Simulation summary

PBE+D3(BJ) predicts that gamma-gallium(II) selenide [No. 160] (+3% biaxial strain parallel to (0001), zero out-of-plane strain) (remark: without LO-TO splitting) has an ω_max(Γ) of 295 cm⁻¹. In the lab, unstrained GaSe (γ, R3m) shows a highest zone-centre phonon of 307.4 cm⁻¹ (single crystal, 298 K, A1 mode, Raman scattering).
r2SCAN meta-GGA gives SnGe3 [No. 115] (ε_biax = +2% in the (100) plane) (remark: without LO-TO splitting) an ω_max(Γ) of 254 cm⁻¹.
r2SCAN meta-GGA gives lithium hexafluorostannate [No. 162] (uniaxial strain ∥ [11-20]: +1%) (remark: without LO-TO splitting) an ω_max(Γ) of 571 cm⁻¹.
optB88-vdW gives GeSnSSe [No. 160] (remark: without LO-TO splitting) an ω_max(Γ) of 215 cm⁻¹.
PET-MAD-S 1.6 (machine-learned potential) predicts that SnGeTe2 [No. 166] (remark: without LO-TO splitting) has an ω_max(Γ) of 138 cm⁻¹.
PET-OMat-S (machine-learned potential) predicts that FePtPdNi [No. 47] (remark: without LO-TO splitting) has an ω_max(Γ) of 224 cm⁻¹.
DFT (PBE) gives NaH [Fm-3m] (remark: without LO-TO splitting) an ω_max(Γ) of 491 cm⁻¹. In the lab, it shows a highest zone-centre phonon of 500.3 cm⁻¹ (powder, zone-centre TO phonon).
PET-OMat-S+D3(BJ) (machine-learned potential) gives Zn3HgSe4 [No. 6] (remark: without LO-TO splitting) an ω_max(Γ) of 227 cm⁻¹.
PET-OMat-S (machine-learned potential) predicts that copper antimony disulphide [No. 156] (remark: without LO-TO splitting) has an ω_max(Γ) of 307 cm⁻¹. In the lab, CuSbS2 (orthorhombic chalcostibite, Pnma) shows a highest zone-centre phonon of 332 cm⁻¹ (film, Raman spectroscopy).
DFT (PBEsol) gives Al3GaN4 [No. 221] (remark: without LO-TO splitting) an ω_max(Γ) of 676 cm⁻¹.
MACE-MPA-0 (machine-learned potential) predicts that ScNbO4 [P-4m2] (remark: without LO-TO splitting) has an ω_max(Γ) of 613 cm⁻¹.
MACE-MPA-0 (machine-learned potential) gives RhPd [No. 123] (ε = -3.6% along [110], all other strain components zero) (remark: without LO-TO splitting) an ω_max(Γ) of 210 cm⁻¹.
PET-MAD-S 1.6 (machine-learned potential) gives Na2CaZnF6 [No. 123] (remark: without LO-TO splitting) an ω_max(Γ) of 561 cm⁻¹.
PET-OMat-S (machine-learned potential) gives IrPt3Al6 [No. 156] (remark: without LO-TO splitting) an ω_max(Γ) of 355 cm⁻¹.
vdW-DF gives HfSnO4 [No. 65] (remark: without LO-TO splitting) an ω_max(Γ) of 719 cm⁻¹.
SevenNet-l3i5 (machine-learned potential) gives NiPd [No. 221] (remark: without LO-TO splitting) an ω_max(Γ) of 224 cm⁻¹.